Calculated properties

r2SCAN+U run on orthoferrite SmFeO3 (space group Pnma) finished: volume = 12 Å³/atom; vs expt.: volume = 11.63 Å³/atom (diffraction)
r2SCAN+rVV10 run on Mg3GeSe4 (space group P4/nmm, #129) finished: volume = 21 Å³/atom
r2SCAN+rVV10 run on Hg2GeTe4 (space group P212121, #19) finished: volume = 33 Å³/atom
r2SCAN meta-GGA run on ScOF (scandium oxide fluoride) (space group Pca21, #29) finished: volume = 11 Å³/atom; vs expt.: ScOF (P21/c): volume = 11.46 Å³/atom (diffraction)
r2SCAN+U run on LaTiB2O6 (space group P-1, #2) finished: volume = 12 Å³/atom
r2SCAN+rVV10 run on As2Se5 (diarsenic pentaselenide) (space group Cc, #9) finished: volume = 29 Å³/atom
r2SCAN meta-GGA run on GaLaN2 (space group Pna21, #33) finished: volume = 16 Å³/atom
r2SCAN+rVV10 run on Po3Se4 (space group C2/c, #15) finished: volume = 29 Å³/atom
r2SCAN+U run on α-CuMoO4 (space group P-1) finished: volume = 15 Å³/atom; vs expt.: volume = 12.68 Å³/atom (diffraction)
HSE06 hybrid DFT run on ThZnN2 (space group R-3m, #166) finished: volume = 18 Å³/atom
r2SCAN+rVV10 run on PdBa6Te3 (space group P-3m1, #164) finished: volume = 47 Å³/atom
DFT (PBEsol) run on LiVS2 (lithium vanadium disulfide) (space group R3m, #160) finished: volume = 14 Å³/atom; vs expt.: LiVS2 (P-3m1): volume = 15.19 Å³/atom (diffraction)